Calculated properties

We ran LC-ωPBE on a neutral missing platinum atom in NiPt2Si3Ti3 [Imm2] (cell size N_atoms = 36) and found that its computed width of the largest electronic gap close to EF is 4.548 eV and its computed occupied-unoccupied gap is 4.548 eV.

When a neutral missing indium atom in CuHf2InO6 [R3] (cell size N_atoms = 40) is calculated with HSE06+D3(BJ), the computed width of the largest electronic gap close to EF is 1.853 eV, the computed occupied-unoccupied gap is 0.713 eV, the net magnetic moment of the simulation cell (spin only) is 3 μB and the largest local spin magnetic moment μ_spin is 0.756 μB.

When a magnesium substitutional on gold in As2AuCuK4 [C2/m] (1-in-4 replacement) is calculated with hybrid DFT (HSE06), the computed width of the largest electronic gap close to EF is 1.407 eV and the computed occupied-unoccupied gap is 0.000 eV.

We ran SOGGA on F substituting for O (next to 2 Ti) in Ba3Ti2PbO9 [P-3m1] (1 in 18) and found that its computed width of the largest electronic gap close to EF is 1.505 eV and its computed occupied-unoccupied gap is 0.000 eV.

We ran DFT (r2SCAN) on CsY2F7 [Cmmm] and found that its computed width of the largest electronic gap close to EF is 7.543 eV and its computed occupied-unoccupied gap is 7.543 eV.

When Mg6O8Zr [Fm-3m] is calculated with hybrid DFT (HSE06), the computed width of the largest electronic gap close to EF is 6.223 eV and the computed occupied-unoccupied gap is 6.223 eV.

When AlGa6InSb8 [P1] is calculated with PBEsol0, the computed width of the largest electronic gap close to EF is 1.196 eV and the computed occupied-unoccupied gap is 1.196 eV.

We ran PBE0 on a neutral S vacancy in Hg3STe2 [Cm] (36-atom cell) and found that its computed width of the largest electronic gap close to EF is 1.561 eV and its computed occupied-unoccupied gap is 1.561 eV.

As measured, GeO2 (amorphous) has an optical gap of 5.6 eV (absorption edge, fused glass). We ran r2SCANh on cristobalite-type GeO2 [P41212] and found that its computed width of the largest electronic gap close to EF is 4.968 eV and its computed occupied-unoccupied gap is 4.968 eV.

When O7TaY3 [P-1] is calculated with DD-r2SCANH, the computed width of the largest electronic gap close to EF is 6.272 eV and the computed occupied-unoccupied gap is 6.272 eV.

We ran DSH on Na substituting for K in KICl2 [P63/mmc] (1 in 8) and found that its computed width of the largest electronic gap close to EF is 4.993 eV and its computed occupied-unoccupied gap is 4.993 eV.

When a chlorine substitutional on oxygen (site 1 of 4) in Ag2O4SiZn [Pc] (1-in-16 replacement) is calculated with DFT (r2SCAN), the computed width of the largest electronic gap close to EF is 0.957 eV and the computed occupied-unoccupied gap is 0.000 eV.

When SrCaTi2O6 [Pmc21] is calculated with GW (G₀W₀@PBEsol), the computed width of the largest electronic gap close to EF is 4.156 eV and the computed occupied-unoccupied gap is 4.156 eV.

We ran DFT (LDA) on a selenium substitutional on tellurium (next to 2 Mg and 2 Zn) in MgSTe3Zn3 [Pm] (1-in-12 replacement) and found that its computed width of the largest electronic gap close to EF is 0.472 eV and its computed occupied-unoccupied gap is 0.472 eV.

As measured, undoped CCuNS (P63mc) has a band gap of 3.6 eV. We ran DD-RSH-CAM on a cobalt substitutional on copper in CCuNS [P63mc] (1-in-8 replacement) and found that its computed width of the largest electronic gap close to EF is 3.793 eV, its computed occupied-unoccupied gap is 3.793 eV, its net magnetic moment of the simulation cell (spin only) is 2 μB and its largest local spin magnetic moment μ_spin is 1.934 μB.

Experiment gives Bi2Se3 (R-3m) a band gap of 0.2 eV (trigonal layered, optical measurement). We ran evGW0@r2SCAN on rhombohedral Bi2Se3 and found that its computed width of the largest electronic gap close to EF is 0.597 eV and its computed occupied-unoccupied gap is 0.597 eV.

When a zinc substitutional on lithium in CrF6Li2 [P42/mnm] (1-in-8 replacement) is calculated with r2SCAN+rVV10, the computed width of the largest electronic gap close to EF is 1.472 eV and the computed occupied-unoccupied gap is 0.000 eV.

We ran r2SCAN0 on a chlorine substitutional on sulfur (site 2 of 3) in Pt2S3Se5V2 [Cm] (1-in-6 replacement) and found that its computed width of the largest electronic gap close to EF is 1.047 eV, its computed occupied-unoccupied gap is 1.047 eV, its net magnetic moment of the simulation cell (spin only) is 5 μB and its largest local spin magnetic moment μ_spin is 1.944 μB.

When a sodium substitutional on magnesium in murdochite-type Mg6MnO8 (doped with 16.7% sodium) is calculated with LDA+U, the computed width of the largest electronic gap close to EF is 1.832 eV and the computed occupied-unoccupied gap is 0.000 eV.

We ran DFT-PBEsol on a phosphorus substitutional on sulfur in STe2Zn3 [P63mc] (1-in-8 replacement) and found that its computed width of the largest electronic gap close to EF is 0.410 eV and its computed occupied-unoccupied gap is 0.000 eV.

When Fr2Se2Zn [Ibam] is calculated with DFT-PBEsol, the computed width of the largest electronic gap close to EF is 1.732 eV and the computed occupied-unoccupied gap is 1.732 eV.

When a neutral interstitial lithium atom in CdS6Zn5 [R3] (cell size N_atoms = 24) is calculated with DFT-PBEsol, the computed width of the largest electronic gap close to EF is 1.808 eV and the computed occupied-unoccupied gap is 0.000 eV.

We ran DFT-PBEsol on KS [P-62m] and found that its computed width of the largest electronic gap close to EF is 1.421 eV and its computed occupied-unoccupied gap is 1.421 eV.

When a neutral selenium-on-gallium antisite in GaLaSe2 [C2] (cell size N_atoms = 32) is calculated with hybrid DFT (HSE06), the computed width of the largest electronic gap close to EF is 0.232 eV and the computed occupied-unoccupied gap is 0.000 eV.

In the lab, undoped As2MgSi (I-42d) shows an optical gap of 1.83 eV (at an unstated temperature). We ran hybrid DFT (HSE06) on an iridium substitutional on magnesium in chalcopyrite As2MgSi (1-in-10 replacement) and found that its computed width of the largest electronic gap close to EF is 0.972 eV and its computed occupied-unoccupied gap is 0.000 eV.

Measurements on undoped Bi2MgO6 (trirutile, P42/mnm) find a band gap of 1.66 eV (powder, UV-Vis diffuse reflectance). We ran LMBJ on an antimony substitutional on bismuth in trirutile-type Bi2MgO6 (doped with 12.5% antimony) and found that its computed width of the largest electronic gap close to EF is 1.434 eV and its computed occupied-unoccupied gap is 1.434 eV.

Experimentally, undoped AsCu3S4 (Pmn21) has a band gap of 1.24 eV. When a magnesium substitutional on arsenic in enargite (AsCu3S4) (doped with 25% magnesium) is calculated with hybrid DFT (HSE06), the computed width of the largest electronic gap close to EF is 0.895 eV and the computed occupied-unoccupied gap is 0.000 eV.

We ran PBE0 on Al3GaIn2Sb6 [Pm] and found that its computed width of the largest electronic gap close to EF is 1.765 eV and its computed occupied-unoccupied gap is 1.765 eV.

When a neutral Sr vacancy (site 2 of 2) in Sr4CaTe5 [I4/mmm] (30-atom cell) is calculated with r2SCAN+D3(BJ)-ATM (remark: doubtful: the moment doesn't fit the electron count, so bands are partly filled on this k-mesh), the computed width of the largest electronic gap close to EF is 1.731 eV and the computed occupied-unoccupied gap is 0.000 eV.

Experiment gives ZnCN2 (I-42d) a band gap of 4.32 eV (indirect gap). We ran hybrid DFT (HSE06) on ZnCN2 [C2] and found that its computed width of the largest electronic gap close to EF is 4.910 eV and its computed occupied-unoccupied gap is 4.910 eV.

When a neutral gallium-on-antimony antisite (site 2 of 6) in AlGa5Sb6 [Pm] (cell size N_atoms = 24) is calculated with hybrid DFT (HSE06), the computed width of the largest electronic gap close to EF is 0.590 eV and the computed occupied-unoccupied gap is 0.000 eV.

Experimentally, CdTe (F-43m) has a band gap of 1.5 eV (bulk). When CdTe is calculated with DD-r2SCANH, the computed width of the largest electronic gap close to EF is 1.651 eV and the computed occupied-unoccupied gap is 1.651 eV.